DFT results

Crystal & Space group & System & experiment & Method & Remark & Result \\
\hline
HfZr2NbN4 & P-6m2 & - & - & GGA-PBE & - & DOS near EF (about ±0.2 eV) 0.361 states/eV per atom \\
rock-salt ScSb & Fm-3m & - & - & GGA-PBE & - & DOS near EF (about ±0.2 eV) 0.180 states/eV per atom; average electron speed at the Fermi level 6.874 10⁵ m/s \\
B2 PdCu & Pm-3m & +2.4% biaxial strain in the (001) plane & - & GGA-PBE & doubtful & DOS near EF (about ±0.2 eV) 0.697 states/eV per atom \\
breithauptite (NiSb) & - & -3% [0001] uniaxial strain & - & DFT-LDA & - & DOS near EF (about ±0.2 eV) 0.511 states/eV per atom; average electron speed at the Fermi level 6.114 10⁵ m/s; E(ε) − E(0) 8.324 meV/atom; uniaxial stress (tension positive) -5.341 GPa \\
TaVN₂ & P6̄m2, hexagonal & - & - & DFT-LDA & - & DOS near EF (about ±0.2 eV) 0.108 states/eV per atom \\
NaCl-type LaP & - & [001] axis strained by +1.5%, remaining dimensions unchanged & - & GGA-PBE & - & DOS near EF (about ±0.2 eV) 0.099 states/eV per atom \\
Al₄P₃Sb & R3m, rhombohedral & lattice parameters set to Al₄P₃As values & - & GGA-PBEsol & - & DOS near EF (about ±0.2 eV) 0.084 states/eV per atom \\
NbW₂ & I4/mmm, tetragonal & - & - & DFT-LDA & - & DOS near EF (about ±0.2 eV) 0.389 states/eV per atom; average electron speed at the Fermi level 8.535 10⁵ m/s \\
TiPtCoAl & P4mm, tetragonal & - & - & LDA (VWN) & - & DOS near EF (about ±0.2 eV) 0.871 states/eV per atom; average electron speed at the Fermi level 2.800 10⁵ m/s \\
HfRh₃ & Pm3̄m, cubic & (001) in-plane biaxial strain of -2.4% & - & PBE+SOC & - & DOS near EF (about ±0.2 eV) 0.857 states/eV per atom; average electron speed at the Fermi level 4.404 10⁵ m/s \\
Ti₂CGe MAX phase & - & at 3 GPa & - & DFT-LDA & - & DOS near EF (about ±0.2 eV) 0.377 states/eV per atom \\
hcp Ca & P6₃/mmc, hexagonal & starting from the Cmcm structure & - & GGA-PBEsol & - & DOS near EF (about ±0.2 eV) 1.243 states/eV per atom; average electron speed at the Fermi level 3.286 10⁵ m/s; direction-averaged Drude plasma frequency 3.179 eV; basal-plane Drude plasma energy ħω_p 2.846 eV; unscreened plasma frequency along c 3.757 eV; direction-averaged ρλ 22.04 10⁻¹⁶ Ω m² \\
TaW2CN2 & P-6m2 & on the lattice of TaNb2CN2 & - & rVV10 & - & DOS near EF (about ±0.2 eV) 0.354 states/eV per atom \\
hexagonal WC & P-6m2 & +1.5% biaxial strain in the (10-10) plane & - & GGA-PBEsol & - & DOS near EF (about ±0.2 eV) 0.138 states/eV per atom; direction-averaged Drude plasma frequency 3.139 eV; direction-averaged ρλ 27.89 10⁻¹⁶ Ω m²; E(ε) − E(0) 12.56 meV/atom; mean biaxial stress (tension positive) 13.01 GPa \\
KAu₂ & P6/mmm, hexagonal & - & - & GGA-PBEsol & - & DOS near EF (about ±0.2 eV) 0.215 states/eV per atom; average electron speed at the Fermi level 10.04 10⁵ m/s; direction-averaged Drude plasma frequency 4.483 eV; basal-plane Drude plasma energy ħω_p 5.295 eV; unscreened plasma frequency along c 2.054 eV; direction-averaged ρλ 24.21 10⁻¹⁶ Ω m² \\
h-TiAl₂ & - & - & - & SCAN & - & DOS near EF (about ±0.2 eV) 0.399 states/eV per atom \\
TiNiSb & F-43m & - & - & AM05 & - & DOS near EF (about ±0.2 eV) 1.211 states/eV per atom; average electron speed at the Fermi level 2.348 10⁵ m/s \\
anti-CdI2-type Ag₂F & - & [11̄00] axis strained by +2%, remaining dimensions unchanged & - & GGA-PBEsol & - & DOS near EF (about ±0.2 eV) 0.126 states/eV per atom; direction-averaged Drude plasma frequency 4.658 eV; direction-averaged ρλ 22.95 10⁻¹⁶ Ω m²; E(ε) − E(0) 2.184 meV/atom; uniaxial stress (tension positive) 2.337 GPa \\
Pt & - & (001) in-plane biaxial strain of +1.2% & unstrained Pt (Fm-3m): plasma energy = 6.6 eV (300 K, infrared Drude fit), plasma energy = 5.15 eV (Drude fit by eye to infrared optical constants); unstrained Pt (fcc, Fm-3m): plasma energy = 5.15 eV (optical) & GGA-PBEsol & - & DOS near EF (about ±0.2 eV) 1.779 states/eV per atom; average electron speed at the Fermi level 4.313 10⁵ m/s; direction-averaged Drude plasma frequency 8.810 eV; basal-plane Drude plasma energy ħω_p 8.802 eV; unscreened plasma frequency along c 8.828 eV; direction-averaged ρλ 3.502 10⁻¹⁶ Ω m² \\
rock-salt YS & - & - & - & GGA-PBEsol & - & DOS near EF (about ±0.2 eV) 0.443 states/eV per atom; average electron speed at the Fermi level 8.945 10⁵ m/s; direction-averaged Drude plasma frequency 6.975 eV; direction-averaged ρλ 9.696 10⁻¹⁶ Ω m² \\
YCd & Pm3̄m, cubic & - & - & DFT-LDA & - & DOS near EF (about ±0.2 eV) 1.213 states/eV per atom; average electron speed at the Fermi level 2.807 10⁵ m/s \\
MoSi2-type Ti₂Pd & I4/mmm, tetragonal & - & - & GGA-PBEsol & - & DOS near EF (about ±0.2 eV) 0.617 states/eV per atom; average electron speed at the Fermi level 4.159 10⁵ m/s; direction-averaged Drude plasma frequency 4.524 eV; basal-plane Drude plasma energy ħω_p 4.763 eV; unscreened plasma frequency along c 4.004 eV; direction-averaged ρλ 11.18 10⁻¹⁶ Ω m² \\
tetragonal CsO₂ & - & - & - & GGA-PBEsol & - & DOS near EF (about ±0.2 eV) 2.086 states/eV per atom; average electron speed at the Fermi level 0.989 10⁵ m/s; direction-averaged Drude plasma frequency 1.893 eV; basal-plane Drude plasma energy ħω_p 1.459 eV; unscreened plasma frequency along c 2.548 eV; direction-averaged ρλ 14.05 10⁻¹⁶ Ω m² \\
Ru₂Pt & P3̄m1, trigonal & - & - & LDA+SOC & - & DOS near EF (about ±0.2 eV) 1.024 states/eV per atom; average electron speed at the Fermi level 5.023 10⁵ m/s \\